Computed values

1. RbMgP (rubidium magnesium phosphide) [P4/nmm, tetragonal]: DFT-r2SCAN volume per atom 27 Å3/atom
2. Ir-Zn compound Ir₃Zn [I4/mmm, tetragonal], (100) face, 3.8 Å thick: vdW-DF3-opt2 electronic DOS in a window of about ±0.2 eV centered on the Fermi energy 0.923 states/eV per atom
3. Cd₂Zn₃S₄Se [I-4m2, tetragonal]: DFT-PBEsol stiffness matrix element C13 59.00 GPa, stiffness matrix element C33 91.18 GPa, stiffness matrix element C44 34.31 GPa, Poisson's ratio (Voigt–Reuss–Hill average) 0.338, polycrystalline P-wave velocity 4.635 km s⁻¹, transverse wave speed cT in a polycrystalline solid 2.296 km s⁻¹
4. Sc₈InS₄ (scandium indium sulfide) [I4/m, tetragonal], (101) face, 6.9 Å thick: DFT-r2SCAN vacuum work function 3.1 eV
5. Hf₂ZnC (hafnium zinc carbide) [P6₃/mmc, hexagonal], (10-10) face, 14.0 Å thick: DFT (LDA) (remark: doubtful: it includes the strain energy of another functional's geometry) surface energy γ 2.4 J m-2
6. Ag₃Te (silver telluride) [P6₃/mmc, hexagonal], (0001) face, 9.5 Å thick: DFT (LDA) electronic DOS in a window of about ±0.2 eV centered on the Fermi energy 0.245 states/eV per atom
7. Ta₃O₇F (010) surface [Cmmm, orthorhombic], 5.3 Å thick: DFT (LDA) (remark: doubtful: it includes the strain energy of another functional's geometry) surface energy γ 1.8 J m-2
8. Ti₅Ge₃ (titanium germanide) [Fmmm, orthorhombic], neutral hydrogen in an interstitial position (Hᵢ), 32-atom supercell, Ti-rich conditions: vdW-DF-C09 (remark: doubtful: it includes the strain energy of another functional's geometry) E_form -1.2 eV
9. Sc-Ir-Pt compound Sc₂IrPt [P4/mmm, tetragonal]: r2SCAN+SOC (remark: doubtful) electronic DOS in a window of about ±0.2 eV centered on the Fermi energy 0.396 states/eV per atom
10. Co-Pt-Ni compound Co₂PtNi₃ [Amm2, orthorhombic]: DFT-PBEsol volume per atom 11 Å3/atom
11. Mg-Sc-Ni compound MgSc₂Ni [P4/mmm, tetragonal], (110) face, 4.5 Å thick: DFT-r2SCAN electronic DOS in a window of about ±0.2 eV centered on the Fermi energy 0.948 states/eV per atom
12. SrCaTi₂O₆ (strontium calcium titanium oxide) [I-42m, tetragonal]: DFT-PBEsol volume per atom 11 Å3/atom
13. Sn2Ge4SeTe5 [P3m1], Ag substituting for Sn (3-fold site), 1 in 6: DFT-r2SCAN calculated energy of the lowest unoccupied state relative to the highest occupied state 0.000 eV
14. SbS₂ [C2/m, monoclinic]: HSE06+D3 calculated electronic band gap 1.8 eV
15. W₂SSeTe₂ [P3m1, trigonal], neutral selenium monovacancy (V_Se), relative to the pure elements, supercell of 24 atoms: DFT (LDA) (remark: doubtful: it includes the strain energy of another functional's geometry) E_form 3.6 eV
16. Hf₃S₄Te₂ [C2/m, monoclinic], hafnium-site niobium (Nb_Hf) (5-fold site), substitution level 1/9: HSE06+D3(BJ) electronic DOS in a window of about ±0.4 eV centered on the Fermi energy 0.197 states/eV per atom
17. Sc₃Zr₃MnSb₂ (scandium zirconium manganese antimonide) [P-62m, hexagonal], manganese-site rhenium (Re_Mn), dopant: Re, 25%: DFT-HSE06 electronic DOS in a window of about ±0.4 eV centered on the Fermi energy 0.587 states/eV per atom, spin polarisation in the vicinity of the Fermi level 39.54 %, total magnetic moment per cell 9.332 Bohr magnetons, maximum spin magnetic moment on a single atom 3.966 Bohr magnetons
18. TiSi2-type titanium digermanide (010) surface, 4.3 Å thick: DFT-r2SCAN vacuum work function 4.7 eV
19. Ir-In-Ga compound Ir₅InGa₄ [P4/mmm, tetragonal], (110) face, 8.5 Å thick: vdW-DF2 (remark: doubtful: it includes the strain energy of another functional's geometry) surface energy γ 0.6 J m-2
20. ScInO3 [R3], neutral O vacancy (site 2 of 2), 40-atom cell, from the pure elements: DFT-HSE06 E_form 4.1 eV
21. Ga2PAs [P21/m], (010) surface, 13.7 Å film: MS-B86bl calculated electronic band gap 0.7 eV; vs observed: bulk Ga2PAs (alloy, F-43m): band gap 2.0 eV (300 K)
22. Ba2Sr3Ca [Amm2]: BEEF-vdW formation enthalpy 0.0 eV per atom
23. Y-Zn-Ga compound YZnGa₃, slab cut parallel to the (100) plane, ~8 Å thick, outermost Ga replaced by Al: HSEsol (remark: doubtful) electronic DOS in a window of about ±0.2 eV centered on the Fermi energy 0.257 states/eV per atom
24. Ta3N5 [Cmcm]: MACE-MPA-0 (machine-learned potential) formation enthalpy -1.1 eV per atom; vs observed: formation enthalpy -849.8 kJ/mol (powder, high-temperature oxide melt drop solution calorimetry)